DFT results

Task: estimate the r2SCAN+rVV10 result for S6SnZr2 [#12] (in the unit cell of Zr2TiS6).
Answer: theoretical minimum direct band gap 1.294 eV

Task: estimate the r2SCAN0 result for In2Al3N5 [I-4m2].
Answer: theoretical minimum direct band gap 3.656 eV

Task: estimate the PBEsol result for Na2TlInI4 [P2/m].
Answer: theoretical minimum direct band gap 2.183 eV

Q: What does r²SCAN give for Ga3NP2 [#44] (+0.8% (001) biaxial strain)?
A: The theoretical minimum direct band gap is 0.706 eV.

Q: What does HSE06+D3 give for 2H-S2W (+2.25% shear deformation between [11-20] and [0001])?
A: The theoretical minimum direct band gap is 2.324 eV, the strain-induced change in total energy is 0.336 meV per atom and the shear stress is 0.256 GPa.
In the lab, unstrained S2W (P63/mmc) shows a smallest direct gap of 1.97 eV (spectroscopic ellipsometry).

Q: What does HSE06 give for Si [#12] (+1% [100] uniaxial strain)?
A: The theoretical minimum direct band gap is 1.184 eV.
As measured, unstrained Si (Fd-3m) has a smallest direct gap of 3.5 eV (approximate value).

Q: What does HSE06 give for K2Li2SnTe4 [#42] (+2.4% (001) biaxial strain)?
A: The theoretical minimum direct band gap is 2.044 eV.

Q: What does rSCAN give for half-Heusler PtSbY (-1.5% [111] uniaxial strain)?
A: The theoretical minimum direct band gap is 0.479 eV.
Experiment gives unstrained PtSbY (F-43m) a band gap of 0.16 eV (high-temperature resistivity).

Q: What does MGGAC give for Al2O3 [#12]?
A: The theoretical minimum direct band gap is 6.035 eV.
Experiment gives Al2O3 (α, R-3c) a band gap of 8.7 eV (single crystal).

Q: What does LDA give for La3O7Ta [#63] (in the unit cell of Y3TaO7)?
A: The theoretical minimum direct band gap is 3.584 eV.
In the lab, unstrained La3O7Ta (orthorhombic weberite, Cmcm) shows a band gap of 4.6 eV.

Q: What does LDA give for KNa3Se2 [#115]?
A: The theoretical minimum direct band gap is 1.838 eV.

Task: estimate the HSE06 result for Al3GaInSb5 [#160].
Answer: theoretical minimum direct band gap 0.806 eV

Q: What does DD-r2SCANH give for Al2O6W [#162] (-3.6% (0001) biaxial strain)?
A: The theoretical minimum direct band gap is 5.172 eV.

Q: What does sX-LDA give for HP3-S2Si (biaxially strained by +1.6% in the (100) plane, cell otherwise fixed)?
A: The theoretical minimum direct band gap is 3.914 eV.

Q: What does HSE06+D3(BJ) give for GaSe [#12]?
A: The theoretical minimum direct band gap is 2.318 eV.
When GaSe (P-6m2) is measured, the smallest direct gap is 2.13 eV (10 K, quoted from Cingolani 1988).

Q: What does HISS+SOC give for Cd2GeO4 [#12]?
A: The theoretical minimum direct band gap is 3.000 eV.

Q: What does HSE06 give for Ge3N4 [P31c] (+3.6% biaxial strain in the (11-20) plane)?
A: The theoretical minimum direct band gap is 3.364 eV.

Q: What does HSE06 give for Cd4ZnS4Te [Imm2]?
A: The theoretical minimum direct band gap is 1.402 eV.

Task: estimate the HSE06 result for CsPbSbBr6 [P312].
Answer: theoretical minimum direct band gap 3.503 eV

Task: estimate the r²SCAN result for Cs2N2S [#166].
Answer: theoretical minimum direct band gap 1.430 eV

Task: estimate the GW (G0W0 from PBEsol) result for zinc-blende BeS.
Answer: theoretical minimum direct band gap 7.126 eV

Task: estimate the HSE06 result for SiGe [P3m1] (+4.5% biaxial strain in the (0001) plane, other dimensions held).
Answer: theoretical minimum direct band gap 0.512 eV, strain-induced change in total energy 53.90 meV per atom and direction-averaged in-plane stress σip (positive for tension) 8.095 GPa

Task: estimate the LDA result for Cl4LiY [#12].
Answer: theoretical minimum direct band gap 3.718 eV

Task: estimate the GW (G0W0 from PBE) result for NNbO2Sr [#99] (+3% shear deformation between [100] and [001]).
Answer: theoretical minimum direct band gap 3.275 eV
Measurements on unstrained NNbO2Sr (perovskite, I4/mcm) find a band gap of 1.8 eV (powder, UV-vis diffuse reflectance spectroscopy).